rock-salt InAs [Fm-3m]; v2-sregTM; computed band gap: 0.0 eV [observed: InAs (F-43m): band gap = 0.42 eV (at 2 K, by photoluminescence, on a single crystal)]
ScZnRhO4 [Imma], Ru substituting for Rh, 1 in 4; PBEsol; substitution energy: 0.3 eV
Rb2HgGeSe4 [I-42m]; r2SCAN; electron effective mass: 0.48 m_e
CdZn2S2Se [R3m]; LDA; computed smallest direct gap: 0.515 eV